DFT results

| formula | space group | functional | volume [Å³/atom] | experimental value |
|---|---|---|---|---|
| CsCl-type NiGa | - | r²SCAN | 11.9 | volume 12.09 Å³/atom (diffraction) |
| tetragonal BaSrRu2O6 | No. 123 | GGA-PBEsol | 12.3 | - |